First-principles data

Crystal, Space group, System, Theory, Atomic volume [Å³/atom], experimental value
monoclinic ordered In0.2Ga0.6Al0.2As0.4Sb0.6, "Cm, monoclinic", -, HSE06 hybrid DFT, 27, -
tetragonal Sc3Au2Zn, "P4/mmm, tetragonal", -, MACE-MPA-0 (machine-learned potential), 19, -
monoclinic Ba2CaSnSeS3, "Pm, monoclinic", -, PET-MAD-S 1.6 (machine-learned potential), 29, -
orthorhombic LuGaTe3, "Cmc21, orthorhombic", -, HSE06+D3(BJ), 31, -
tetragonal Cr4Ru, "I4/m, tetragonal", -, DFT (PBEsol), 12, -
triclinic ZnTaVO6, "P1, triclinic", -, DFT (PBEsol), 14, -
In2Al2PSb2As, C2, -, PET-OMAD-S (machine-learned potential), 28, -
rhombohedral cesium hexabromotungstate(V), "R-3m, rhombohedral", -, mBEEF, 37, -
hexagonal barium disilicide, "P6/mmm, hexagonal", uniaxially strained by +1% along [11-20], revTPSS, 24, unstrained BaSi2 (P6/mmm): volume = 26.87 Å³/atom (diffraction)
V4PtZn, P4/mmm, -, BEEF-vdW, 14, -
monoclinic YAsS2, "Cm, monoclinic", -, PET-MAD-S 1.6+D3(BJ) (machine-learned potential), 27, -
cubic Cs2LiAlCl6, "Fm-3m, cubic", at a pressure of 1 GPa, r2SCAN+D4, 24, -
orthorhombic Ta2Nb3W, "Cmmm, orthorhombic", -, r2SCAN meta-GGA, 18, -
orthorhombic vanadium monocarbide, "Cmcm, orthorhombic", -, PET-OMAD-S (machine-learned potential), 8, VC (Fm-3m): volume = 9.14 Å³/atom (diffraction)
trigonal ordered Hf0.5Ti0.5SnC2, "P3m1, trigonal", -, r2SCAN meta-GGA, 15, -
L12 TiAl3, Pm-3m, -0.5% uniaxial strain along [110], DFT-LDA, 15, -
Z phase (TaCrN), -, -, DFT (PBEsol), 11, -
orthorhombic Hf2Mo2CN2, "Imm2, orthorhombic", -, r2SCAN meta-GGA, 12, -
Ag3NbS3Se, R3m, -, r2SCAN+SOC, 28, -
orthorhombic Sc2Se2Te, "Immm, orthorhombic", at a pressure of 2 GPa, r2SCAN meta-GGA, 26, -
LiTeF6, Fm-3m, -, r2SCAN meta-GGA, 16, -
orthorhombic ordered Ga0.75Al0.25P0.25Sb0.75, "Pmm2, orthorhombic", -, HSE06 hybrid DFT, 27, -
trigonal SnPb5Te6, "P-31m, trigonal", -, HSE03, 35, -
orthorhombic CaCdF4, "Pmmn, orthorhombic", 2:2 superlattice, r2SCAN meta-GGA, 13, -
Sr2NbO4, I4/mmm, at 5 GPa, HSE06 hybrid DFT, 14, -
Ta2CrFe, Fm-3m, +2% biaxial strain in the (001) plane, r2SCAN meta-GGA, 15, -
alpha-bismuth, -, uniaxially strained by +1.5% along [1-100], HSE06 hybrid DFT, 36, unstrained Bi (R-3m): volume = 35.38 Å³/atom (diffraction)
tetragonal In2BiSb, "P-4m2, tetragonal", -, DFT-LDA, 35, -
tetragonal Cs5AgO2Te, "P4/mmm, tetragonal", -, PBEsol+U, 38, -
tetragonal BeZn4S5, "I-4m2, tetragonal", (001)-plane biaxial strain: +1.2%, DFT (PBEsol), 18, -
Y2InSn, Amm2, -, r2SCAN meta-GGA, 28, -
tetragonal ordered ZnSn0.5Ge0.5P2, "I-4, tetragonal", -, r2SCAN meta-GGA, 21, -